| formula | space group | case | functional | V/N [A^3/atom] | observed |
|---|---|---|---|---|---|
| CdZnCl4 | Pc | - | r²SCAN+rVV10 | 25.0 | - |
| CsPb2FeO6 | Pm | - | r²SCAN+U | 19.9 | - |
| CaMg3Mn2N4 | P3m1 | - | DFT-r2SCAN | 12.1 | - |
| NbMo2B6 | P6/mmm | - | DFT-r2SCAN | 8.9 | - |
| rocksalt BaPo | - | - | DFT-r2SCAN | 46.7 | - |
| Fe2CoRh | Fm-3m | - | DFT-PBE | 12.6 | - |
| TlNbF6 | R-3 | - | DFT-r2SCAN | 16.2 | - |
| SrTaSbO6 | P312 | - | DFT-r2SCAN | 14.5 | - |
| ZrZnAl2 | P4_2/mmc | - | DFT-r2SCAN | 16.7 | - |
| Ti2VRu2PdSb3 | Imm2 | no spin | DFT-r2SCAN | 18.9 | - |
| CuCd2GaTe4 | I-42m | - | DFT-r2SCAN | 31.1 | - |
| Cs2TeOF4 | Cmcm | - | DFT-r2SCAN | 21.9 | volume 21.96 Å³/atom (diffraction) |